[DFT-PBE] α-AlLiO2, pressure: 3 GPa: a-axis lattice constant = 2.810 Å, c-axis length = 14.19 Å, D_calc = 3.384 g/cm³, nearest-neighbor distance averaged over all atoms = 1.966 Å, min. Al–1NN distance = 1.920 Å, d_max from Al to its first coordination shell = 1.920 Å; vs experimental value: AlLiO2 (α, R-3m) at ambient pressure: a = 2.799, c = 14.18 Å, density = 3.41 g/cm³
[DFT-r2SCAN] Ti2HfSr3O9 (P4/mmm), uniaxial strain ∥ [001]: +2.4%: a-axis lattice constant = 3.975 Å, c-axis length = 12.18 Å, D_calc = 5.879 g/cm³, nearest-neighbor distance averaged over all atoms = 2.143 Å, min. O–1NN distance = 1.968 Å, d_max from O to its first coordination shell = 2.132 Å
[DFT-PBEsol] ilmenite-type BiAgO3: a-axis lattice constant = 5.703 Å, c-axis length = 15.35 Å, D_calc = 8.409 g/cm³, nearest-neighbor distance averaged over all atoms = 2.172 Å, min. Bi–1NN distance = 2.143 Å, d_max from Bi to its first coordination shell = 2.194 Å; vs experimental value: a = 5.641, c = 16.118 Å (diffraction), density = 8.18 g/cm³ (ilmenite-type, 296 K, from unit cell, neutron powder diffraction)
[DFT-PBEsol] orthorhombic SnPd, (010) biaxial strain, ε = +0.5%: a-axis lattice constant = 6.156 Å, lattice parameter b = 3.909 Å, c-axis length = 6.321 Å, D_calc = 9.831 g/cm³, nearest-neighbor distance averaged over all atoms = 2.660 Å, min. Sn–1NN distance = 2.660 Å; vs experimental value: SnPd (oP8, Pnma): a = 6.13 Å (on the paper's own axes)